Simulation summary

Crystal	Symmetry	Case	Theory	Remark	Result	experiment
marcasite ruthenium diphosphide	-	at 12 GPa	DFT-PBEsol	-	longest Ru–neighbour distance in the first coordination sphere 2.332 angstrom; change in cell volume -5.103 %	-
antifluorite dimagnesium plumbide	-	ε_[001] = +1.5%, uniaxial	EAM (force field)	-	strain energy -0.115 meV per atom; uniaxial stress (tension positive) -0.086 GPa	-
TiSi3C4	P3m1	-	GFN1-xTB (tight binding)	-	K0 189 GPa	-
Ga4TeSeS2	P3m1	-	r2SCAN+rVV10	-	theoretical smallest direct gap 0.765 eV	-
CuPt5Mn6	Pmmm	under biaxial strain of -2.4% in the (010) plane, other dimensions fixed	DFT-PBE	doubtful	mean in-plane stress σ∥ (positive = tensile) -8.587 GPa	-
ZnMgSi2N4	P2_1	+1.6% axial strain along [100] at fixed cross-section	DFT-PBEsol	-	strain energy 2.718 meV per atom; uniaxial stress (tension positive) 5.355 GPa	-
PdLi	P-6m2	-	WC	-	ΘD (elastic) 323.1 K	-
1T-titanium(IV) selenide	P-3m1	at 2 GPa	GFN1-xTB (tight binding)	doubtful: it relaxed to a cell whose proportions differ from the given one's by over 8%	lowest zone-center optical phonon frequency (negative if imaginary) 130.7 cm-1	-
SbGaNAs	Pm	-	PBE+D3	-	DOS within ~0.4 eV of EF 0.213 states/eV per atom	-
Na6Ti2CrF18	P321	-	PBE+U	-	average volume per atom 15 Å³ per atom	-
Zn3MgS4	P-43m	under biaxial strain of -0.5% in the (111) plane	HSE06@PBE	-	theoretical bandgap 3.4 eV	Zn0.75Mg0.25S (alloy, P63mc): band gap 3.95 eV (film, 300 K, optical transmission)
AlGa7P8	P3m1	-	HSE06@PBE	-	theoretical smallest direct gap 2.233 eV	-
NbMo	P2/m	-	DFT-PBEsol	-	average volume per atom 16 Å³ per atom	-
cubic gallium mononitride	-	ε_[001] = +1.5%, uniaxial	DFT (LDA)	-	hole eff. mass (directional harmonic avg.) 0.338 m_0	unstrained GaN (hexagonal, P63mc): hole mass 0.6 m_e (298 K)
SnPbS2	R-3m	-	DFT-PBE	-	lowest zone-center optical phonon frequency (negative if imaginary) 33.06 cm-1	-
HgZnSe2	P-4m2	-	DFT-PBE	-	K0 49 GPa	-
rock salt silver monobromide	-	under biaxial strain of -0.5% in the (111) plane	WC	-	me* 0.18 m_0	unstrained AgBr (Fm-3m): electron mass 0.287 m_e (polaron)
MoWN2	P3m1	P3m1-ordered, unlike-pair fraction 12%	DFT-PBEsol	-	cell parameter a 2.833 angstrom; lattice parameter c 11.39 angstrom; ρ 12.91 g cm⁻³; nearest-neighbor distance averaged over all atoms 2.145 angstrom	-
LiGaO2 (lithium metagallate)	P6_3/mmc	-	DFT (LDA)	-	lowest zone-center optical phonon frequency (negative if imaginary) -219.9 cm-1; average ε∞ 3.529; polarization-averaged long-wavelength refractive index 1.879; Δn (ne − no) -0.209	LiGaO2 (Pna21): electronic permittivity 3.017 (along c, ellipsometry), refractive index 1.6955 (single crystal, at 2600 nm, least principal value)
omega-titanium	-	ε_[11-20] = +0.5%, uniaxial	DFT-PBE	-	theoretical bandgap 0.0 eV	unstrained Ti (P63/mmc): band gap 0 eV (a metal, no gap)
Ni3Pd2Fe4Mn	P4mm	-	PET-OMat-S (machine-learned potential)	-	average volume per atom 12 Å³ per atom	-
Ga3NAs2	P3m1	ε_[0001] = +1%, uniaxial	DFT-PBE	-	DOS within ~0.2 eV of EF 0.108 states/eV per atom; strain energy 0.832 meV per atom; uniaxial stress (tension positive) 1.445 GPa	-
Zn2CdMgO4	P3m1	-	PET-OMAD-S (machine-learned potential)	-	average volume per atom 13 Å³ per atom	-
B2 CdSc	-	-	DFT-PBEsol	-	K0 78 GPa	-
SnMg2SiO6	Cc	-	MACE-MPA-0 (machine-learned potential)	-	lowest zone-center optical phonon frequency (negative if imaginary) 97.96 cm-1	-
TaAgAs2	R-3m	-	DFT-PBE	-	average volume per atom 19 Å³ per atom	-
MoSnS4	Imma	at 1 GPa	DFT-PBEsol	-	average volume per atom 21 Å³ per atom	-
Ti9ZrGe6	Amm2	at 9 GPa	DFT (r2SCAN)	-	DOS within ~0.4 eV of EF 0.614 states/eV per atom	-
CdPbSeTe	Pmm2	on the lattice of CdHgSeTe	DFT-PBE	doubtful: the gap is so narrow that the bands may be inverted	hole eff. mass (directional harmonic avg.) 0.478 m_0	-
Ga3ScO6	R3	-	DFT (LDA)	doubtful: it includes the strain energy of another functional's geometry	formation energy -2.7 eV/atom	-
Bi2Sb2Se3Te3	Cm	under biaxial strain of +3% in the (001) plane	PBE+D3(BJ)	-	average volume per atom 31 Å³ per atom	-
Mo3HfTe8	Pm	-	vdW-DF-cx	-	DOS within ~0.4 eV of EF 0.520 states/eV per atom	-